Q: What does PBEsol give for orthorhombic MnSrCO2 [Pmmm] (uniaxial strain ∥ [100]: -1%)?
A: The volume is 11.2 A^3/atom.

Task: estimate the r2SCAN+D3(BJ) result for monoclinic MnC2O6 [P21/c] (biaxially strained by +2.4% in the (001) plane).
Answer: volume 13.7 A^3/atom
Experiment gives unstrained MnC2O6 (C2/c) a volume of 14.68 Å³/atom (diffraction).

Task: estimate the PET-OMat-S (machine-learned potential) result for cubic hafnia (at p = 9 GPa).
Answer: volume 10.5 A^3/atom
Experimentally, HfO2 (Fm-3m) at ambient pressure has a volume of 11.15 Å³/atom (diffraction).

Q: What does PBE give for WMo3N2 [Cm] (-1.5% biaxial strain in the (001) plane)?
A: The volume is 12.0 A^3/atom.

Task: estimate the PET-OMat-S (machine-learned potential) result for trigonal Al3PAsSb [P3m1].
Answer: volume 24.7 A^3/atom

Task: estimate the PBE result for CuAu-ordered GaAlAs2.
Answer: volume 23.6 A^3/atom

Q: What does MACE-MPA-0+D3(BJ) (machine-learned potential) give for rhombohedral BiSb3Sn4O14 [R-3m]?
A: The volume is 13.4 A^3/atom.

Q: What does PBEsol+D3(BJ) give for tetragonal Hg2SeS [P-4m2]?
A: The volume is 26.5 A^3/atom.

Q: What does PET-OMAD-S (machine-learned potential) give for monoclinic PdPt3GeSi3 [Pm] (biaxially strained by -0.5% in the (100) plane)?
A: The volume is 15.0 A^3/atom.

Task: estimate the PBEsol result for AuInSn2 [P4mm] (+0.5% biaxial strain in the (001) plane).
Answer: volume 23.3 A^3/atom

Task: estimate the optB88-vdW result for AlN [F-43m].
Answer: volume 10.6 A^3/atom
In experiments on AlN (P63mc), the volume is 10.43 Å³/atom (diffraction).

Q: What does PET-OMAD-S (machine-learned potential) give for InGaAsSb [Pmm2] (-2.4% uniaxial strain along [100])?
A: The volume is 28.1 A^3/atom.